According to r²SCAN, the (131) surface plane of orthorhombic Mn3Fe9Si4 [No. 38] has an E_surf of 1.86 J/m². At the HSE06 level, rhombohedral CsMgBeClF4 [No. 160] shows a formation energy from the elements of -3.11 eV atom⁻¹. At the HSE06 level, orthorhombic B2ONF [No. 63] shows a computed min. direct gap of 6.76 eV. According to r²SCAN, He_i in monoclinic NaAgAl2O4 [No. 7] has a net cell magnetic moment change ΔM for one added He atom of 0.00 μB. At the SCAN level, monoclinic Cu10Al10Te3S17 [No. 6] shows a net magnetization of 0.00 μ_B/atom. At the r2SCAN+rVV10 level, the (210) surface plane of cubic Ru2ZrGe [No. 225] shows an E_surf of 2.73 J/m². According to HSE06, SrNb2O6 [P21/c] has a computed band gap Eg of 4.53 eV. In experiments on SrNb2O6 (P21/c), the band gap is 4.18 eV (powder, UV-vis diffuse reflectance absorption edge). At the r²SCAN level, trigonal HgMo2Se4 [No. 164] shows a bulk modulus of 34 GPa. At the r²SCAN level, trigonal Mg4PoSe3 [No. 164] shows a mean atomic volume of 22.5 Å³ per atom. At the r²SCAN level, the (110) surface plane of orthorhombic ZrTa2C [No. 65] shows an E_surf of 2.71 J/m². According to r²SCAN, the (112) surface of Sc2ZrWOs4 [P4/mmm] has an E_surf of 2.67 J/m². According to r²SCAN, trigonal KFe12As6 [No. 162] has a net magnetization of 1.60 μ_B/atom. According to r²SCAN, orthorhombic La3GaC [No. 62] has a bulk modulus of 59 GPa. At the r²SCAN level, interstitial He in Sc5Pd4Pt5ZnSn4 [R3m] (remark: in a cell of 19 atoms) shows a binding energy Eb of one inserted He atom of -0.91 eV and an effective volume of one added helium atom of 2.5 Å³. According to r2SCAN+U, LiFeO2 [Pna21] has a mean atomic volume of 11.0 Å³ per atom. At the r2SCANh level, tetragonal ZnIn2SnSb4 [No. 121] shows a computed min. direct gap of 0.49 eV, a mass per unit volume of 5.65 g/cm³ and a decomposition energy (negative if stable) of 6 meV atom⁻¹. At the r2SCAN+U level, MoO2 [I41/amd] shows a largest atom-resolved magnetic moment of 1.25 μB, a saturation magnetization of 0.60 T, an absolute DOS spin polarization at EF of 100 % and a FM stabilisation energy against the most favourable competing order of 50 meV per magnetic atom. According to HSE06+D3, triclinic As15Te2S16Br15 [No. 1] has a net magnetization of 0.00 μ_B/atom. At the r²SCAN level, tetragonal ZnInGaSnN4 [No. 113] shows a computed band gap Eg of 0.32 eV. According to r²SCAN, Ta2In2C [P63/mmc] has a formation energy from the elements of -0.38 eV atom⁻¹. At the r2SCAN+rVV10 level, the (001) surface of Mg(BF4)2 [C2/m] shows an E_surf of 0.18 J/m². At the r²SCAN level, tetragonal TiTaAl2 [No. 139] shows a mean atomic volume of 16.2 Å³ per atom. According to r²SCAN, the (001) surface plane of monoclinic Ti5C4O2 [No. 12] has an E_surf of 0.83 J/m². According to r²SCAN, tetragonal PtO has a computed band gap Eg of 0.00 eV. Measurements on PtO (phase not stated) find a band gap of 1.3 eV (anodic passive film on the metal). At the HSE06 level, Lu2S3 [Fddd] shows a computed band gap Eg of 2.61 eV. Measurements on Lu2S3 (R-3c) find a band gap of 3.2 eV. According to r²SCAN, the (010) surface of CdAl16Sn7O32 [Pm] (remark: perhaps lowered by a distortion) has an E_surf of 0.99 J/m². According to RPBE, the (001) surface plane of monoclinic Ba3HfTi2N6 [No. 12] (remark: on (001), C next to Ba, H to Ba and N) has a dissociative adsorption barrier of gas-phase CH4 (RPBE) of 0.66 eV and a RPBE energy of the CH4 dissociation transition state relative to the gas-phase molecule and clean surface of 0.66 eV. According to HSE06+D3, rhombohedral CuInF6 [No. 148] has a computed min. direct gap of 4.09 eV, a computed band gap including spin-orbit coupling of 4.05 eV, a mass per unit volume of 4.85 g/cm³ and a decomposition energy (negative if stable) of 0 meV atom⁻¹. According to r²SCAN, triclinic CaGd7Al7SiO24 [No. 1] has a G of 125 GPa and an elastic modulus of 311 GPa. According to r2SCAN+rVV10, Ag2Ta4O11 [R-3c] has a bulk modulus of 191 GPa. At the RPBE level, the (0001) surface plane of hexagonal Ti2MoReRh2C3 [No. 186] shows a RPBE molecular adsorption energy of H2O of -0.17 eV. At the r²SCAN level, the (010) surface plane of orthorhombic Ca2YAu3 [No. 65] shows a r2SCAN molecular adsorption energy of NH3 of -0.75 eV.